Simulation summary

Task: estimate the r²SCAN+rVV10 result for L12 ScGa3 (Pm-3m).
Answer: calculated band-gap energy 0.00 eV
In experiments on ScGa3 (Pm-3m), the band gap is 0 eV (a metal, no gap).